Simulation summary

lanthanum tantalum oxide La₂Ta₂O₉ in C2/m
functional: LDA
remark: doubtful
electronic density of states near the Fermi level (within about 0.4 eV): 0.119 states/eV per atom

YScSi₂O₇ in C2
functional: rVV10
remark: doubtful
m_h* (harmonic average over directions): 2.248 m0

ordered AlAs₀.₆₂₅Sb₀.₃₇₅ in Cm
functional: PET-OMat-S (machine-learned potential)
V/N: 25.9 Å^3/atom

ordered PbS₀.₆Se₀.₄ in R3̄m, ε_biax = +4.5% in the (0001) plane
functional: RPBE
V/N: 30.4 Å^3/atom

WMoS₂Se₂ in P3m1, under an applied pressure of 2 GPa
functional: WC
m_h* (harmonic average over directions): 0.714 m0

CuRuCoNi intermetallic in F4̄3m
functional: PBEsol
remark: doubtful
spin polarisation near the Fermi level: -25.31 %

ordered Cd₀.₅Zn₀.₅Se in R3m
functional: HSE06@PBE
computed minimum direct band gap: 1.427 eV
observed: Cd0.5Zn0.5Se (alloy, F-43m): band gap = 2.1 eV (experimental value quoted from Adachi's 2009 compilation)

Au5HCl4 in I4/mmm, at 3 GPa
functional: r2SCAN+D3(BJ)
cell parameter a: 10.16 Å
cell parameter along the c axis: 4.092 Å
density: 8.873 g cm⁻³
mean NN distance: 2.172 Å
min. Cl–1NN distance: 2.415 Å
first-shell Cl bond distance (max.): 2.415 Å

YInGa2O6 in R3
functional: GW (G0W0 from PBE)
computed bandgap: 4.05 eV

TaNb3C4 in P-6m2
functional: revPBE
remark: doubtful: it includes the strain energy of another functional's geometry
ΔH_f: -0.48 eV per atom

tetragonal Pt₃Al in P4/mbm
functional: PET-OMat-S (machine-learned potential)
ΔH_f: -0.70 eV per atom
observed: formation enthalpy = -280 kJ/mol (quoted from the de Boer 1988 and Pretorius 1991 compilations)

HgZn3S2Se2 in Pmm2
functional: PBEsol
B_0: 67 GPa

chromium aluminum oxide CrAl₃O₆ in R3, under an applied pressure of 3 GPa
functional: PET-OMat-S (machine-learned potential)
V/N: 9.0 Å^3/atom

lead calcium zirconium oxide PbCaZr₂O₆ in P4/mmm
functional: PBEsol
ΔH_f: -2.88 eV per atom

La₂AsO₂ in I4/mmm
functional: SevenNet-l3i5 (machine-learned potential)
ΔH_f: -2.71 eV per atom

WMo₃S₄Se₄ in P3m1, (0001) plane strained biaxially by +2.4%, remaining dimensions unchanged
functional: PET-OMat-S+D3(BJ) (machine-learned potential)
strain energy: 16.06 meV/atom
mean in-plane normal stress in the tension-positive convention: 5.524 GPa

Rh2MnSi in Fm-3m
functional: PBE
electronic density of states near the Fermi level (within about 0.2 eV): 0.502 states/eV per atom
average electron speed at the Fermi level: 3.839 10⁵ m/s
spin polarisation near the Fermi level: 11.41 %
largest atomic spin magnetic moment: 3.562 μB

PtNiGeSi in Pm
functional: PBEsol
V/N: 14.0 Å^3/atom

Ca3AlN3 in P4/mmm
functional: MACE-MPA-0 (machine-learned potential)
B_0: 74 GPa

rhodium silicide Rh₃Si₂ in P3̄m1, ε_biax = -2% in the (0001) plane
functional: r2SCAN
cell parameter a: 3.888 Å
cell parameter along the c axis: 5.203 Å
density: 8.894 g cm⁻³
mean NN distance: 2.368 Å
min. Si–1NN distance: 2.339 Å
first-shell Si bond distance (max.): 2.782 Å

B20 CoGe
functional: PBE
V/N: 12.6 Å^3/atom

α-LiFeO2-type LiInO₂, +2% strain along [001], no Poisson relaxation
functional: PBEsol
mean NN distance: 2.175 Å
min. O–1NN distance: 2.175 Å
first-shell O bond distance (max.): 2.186 Å

YLaSiGeO₇ in P1, ε_biax = +2.4% in the (010) plane
functional: PBEsol
computed bandgap: 4.26 eV

TaNb2CN2 in P3m1, +1% biaxial strain in the (0001) plane
functional: PBE
electronic density of states near the Fermi level (within about 0.2 eV): 0.406 states/eV per atom